Benchmark for TbScGe (I4/mmm)

Lattice constant a: calculated: DFT-PBEsol 4.186 Å | expt.: 4.24 Å (powder X-ray diffraction)
Lattice constant c: calculated: DFT-PBEsol 15.43 Å | expt.: 15.41 Å (powder X-ray diffraction)